DFT results

Crystal; Symmetry; System; Method; Remark; V/N [Å³/atom]; experiment
Ni4CuAu; P-3m1; 1 + 1 superlattice; EAM (force field); -; 12.3; -
CsRbCu2SSe; Amm2; periodic 1/1 multilayer; PET-MAD-S 1.6 (machine-learned potential); -; 33.7; -
Cu2AlGaS4; I-4; 1 + 1 superlattice; GGA-PBEsol; -; 18.2; -
Ti2In2N; R-3m; -; GGA-PBEsol; -; 16.1; -
ordered Hf0.5Ti0.5Cr2; Pmma; periodic 2/2 multilayer; r²SCAN; -; 13.9; -
Sc8FeRuCo2; P422; periodic 1/1 multilayer; HSE06; -; 18.8; -
LaCoGa2Bi; P4/mmm; -; HSEsol; -; 21.8; -
TaNiPt; Amm2; periodic 1/1 multilayer; SevenNet-l3i5 (machine-learned potential); -; 14.9; -
Y4CdAuZn2; Pmm2; 1 + 1 superlattice; GGA-PBEsol; -; 22.7; -
In2Ga2AsPSb2; P2; periodic 2/2 multilayer; SevenNet-0 (machine-learned potential); -; 28.9; -
Ti2Al3Pt3; R-3m; 2 + 2 superlattice; PET-OMat-S (machine-learned potential); -; 15.5; -
MoPt2; I4/mmm; -; SG4; -; 14.9; MoPt2 (Immm): volume 15.06 Å³/atom (diffraction)
SnPbSb2O4ICl; Cm; periodic 2/2 multilayer; HSE06; -; 21.1; -
marcasite-type RuN2; -; -; r²SCAN; -; 9.0; -
Nb6TlIn; P-4m2; 2 + 2 superlattice; SG4; -; 18.3; -
MnCu5; Amm2; -; GGA-PBEsol; not the ground state; 11.6; -
LaYNi2Au; Pmma; periodic 2/2 multilayer; r²SCAN; -; 20.2; -
Pt10SnPb; Pmmm; periodic 1/1 multilayer; GGA-PBEsol; -; 16.0; -
Sr2CdNBi; P4/mmm; -; r²SCAN; -; 25.6; -
Mn5Fe; Cmmm; -; MEAM (force field); -; 12.4; -
SrMgPd2Si2; P-3m1; -; SevenNet-0 (machine-learned potential); -; 19.8; -
Hg3ZnSeSTe2; P3m1; periodic 2/2 multilayer; GGA-PBEsol; -; 29.2; -
AlCo2; Fd-3m; -; PET-OMat-S (machine-learned potential); -; 12.2; -
MgFePd2; Pmmm; -; PET-OMat-S (machine-learned potential); not the ground state; 15.1; -